First-principles data

- tetragonal Tl₂La₃ [I4/mmm, tetragonal]: a learned potential, on a structure that the potential relaxed and DFT didn't equilibrium volume V0 from ML force field relaxation only (no DFT relaxation) 31.55 A^3/atom, formation energy from a machine-learning potential on its own relaxed structure without DFT relaxation -0.409 eV per atom, MLIP energy above competing phases (MLIP-relaxed structure, no DFT relaxation) 74 meV per atom
- tetragonal RhMn₄ [I4/m, tetragonal]: PBE heat of formation 0.0 eV per atom
- tetragonal MgSe (magnesium selenide) [P4₂/mnm, tetragonal]: r2SCAN+rVV10 density 3.17 g/cc, ΔE vs. competing phases 49 meV per atom, cohesive energy Ec 3.68 eV per atom; vs expt.: MgSe (phase not stated): density = 4.21 g/cm³, cohesive energy = 662 kJ/mol (heats of formation)
- orthorhombic VO₂ (vanadium dioxide) [Pmmn, orthorhombic]: a learned potential, which relaxed it where DFT didn't volume of the structure optimised with an ML potential alone 10.80 A^3/atom, ΔEf (MLIP-only relaxation) -2.395 eV per atom, energy relative to competing phases after MLIP-only relaxation 91 meV per atom
- Ca3CuSi5 [P-62m]: r2SCAN calculated band gap Eg 0.0 eV
- rhombohedral Zr₆O [R3̄, rhombohedral]: r2SCAN V/N 20 A^3/atom
- alpha-magnesium sulfate, start: r²SCAN: GW (G₀W₀@r2SCAN) calculated band gap Eg 9.7 eV
- rutile-type vanadium(II) fluoride: r2SCAN+U density 3.94 g/cc, ΔE vs. competing phases -119 meV per atom; vs expt.: density = 3.96 g/cm³ (293 K)
- orthorhombic CuRbO₂ [Cmcm, orthorhombic]: r2SCAN density 3.87 g/cc, ΔE vs. competing phases -80 meV per atom, cohesive energy Ec 3.72 eV per atom
- rhombohedral VMnBaF₆ [R3, rhombohedral]: PBE magnetization M 0.2 μ_B/atom
- orthorhombic AlNa₃P₂ [Ibam, orthorhombic]: LAK density 1.98 g/cc, ΔE vs. competing phases -69 meV per atom; vs expt.: density = 1.94 g/cm³ (orthorhombic, X-ray density)
- tetragonal Sn₂Ni₂Lu₁₂Si [I4/mmm, tetragonal], spin polarization neglected: r2SCAN density 9.84 g/cc, cohesive energy Ec 4.68 eV per atom, DOS(EF) 0.393 per eV per atom
- alpha-platinum dioxide [P3̄m1, trigonal]: r2SCAN+rVV10 magnetization M 0.0 μ_B/atom
- tetragonal Fe₂BaP₂ [I4/mmm, tetragonal]: PBE magnetization M 0.0 μ_B/atom
- tetragonal CdBaSiS₄ [I4̄, tetragonal]: r2SCAN calculated band gap Eg 2.9 eV
- tetragonal MgCaBa [I4mm, tetragonal]: r2SCAN heat of formation 0.0 eV per atom
- tetragonal WCrPb₂O₆ [I4mm, tetragonal]: r2SCAN+U magnetization M 0.0 μ_B/atom
- orthorhombic CuCsO [Cmcm, orthorhombic]: r2SCAN+rVV10 magnetization M 0.0 μ_B/atom
- tetragonal FeBaNaF₅ [I4/mmm, tetragonal]: r2SCAN magnetization M 0.0 μ_B/atom
- cubic In₂Ir₃Li₃ [Pn3̄m, cubic], spin polarization neglected: r2SCAN density 11.51 g/cc, cohesive energy Ec 4.09 eV per atom, DOS(EF) 0.29 per eV per atom
- Hg3S2Cl2 [C2/m]: r2SCAN V/N 27 A^3/atom; vs expt.: Hg3S2Cl2 (I213): volume = 25.60 Å³/atom (diffraction)
- Cu2GeO4 [C2/m]: r2SCAN density 5.88 g/cc, cohesive energy Ec 4.39 eV per atom
- orthorhombic LiBF₄ (lithium tetrafluoroborate) [Pmn2₁, orthorhombic]: PBE0 heat of formation -3.1 eV per atom; vs expt.: LiBF4 (P3121): formation enthalpy = -1838.4 kJ/mol (298 K)
- rhombohedral Np₃SrAs₃ [R3c, rhombohedral]: PBE magnetization M 2.0 μ_B/atom
- trigonal Hf₃TeS₅ [P3m1, trigonal]: r2SCAN V/N 25 A^3/atom
- hexagonal LiNaTe [P6₃mc, hexagonal]: r2SCAN ε_elec from r2SCAN 4.91
- monoclinic FeO₂ (iron dioxide) [P2/c, monoclinic]: r2SCAN+U V/N 10 A^3/atom; vs expt.: FeO2 (P1): volume = 14.21 Å³/atom (diffraction)
- monoclinic BeB₂C₂ [Cc, monoclinic]: r2SCAN magnetization M 0.0 μ_B/atom
- cubic PtAsP [P2₁3, cubic]: r2SCAN magnetization M 0.0 μ_B/atom
- tetragonal Mg₄BaSi₃ [P4/mmm, tetragonal]: PBE calculated band gap Eg 0.0 eV
- orthorhombic VOBr₂ (vanadium oxydibromide) [Ama2, orthorhombic]: r2SCAN+U+rVV10 current spin polarization P (maximized over direction) 0.0 %, largest altermagnetic band splitting 0.00 eV, avg. altermagnetic splitting ΔE_avg 0.000 eV, energy by which the lowest altermagnetic ordering is favored over its best non-AM competitor -0.4 meV per magnetic atom
- rhombohedral EuBa₂O₃ [R3̄m, rhombohedral]: PBEsol non-f band gap (PBEsol, valence from the Hubbard-I limit) 2.5 eV